When Cs2TiF6 (cesium hexafluorotitanate) [P-3m1] (+2.4% uniaxial strain along [1-100]) is calculated with PET-OMat-S+D3(BJ) (machine-learned potential), the volume per atom is 19.0 Å³/atom. When unstrained Cs2TiF6 (P-3m1) is measured, the volume is 18.59 Å³/atom (295 K, diffraction).

When MnFe2 [C2/m] (-0.75% uniaxial strain along [100]) is calculated with MACE-MPA-0 (machine-learned potential), the volume per atom is 10.7 Å³/atom.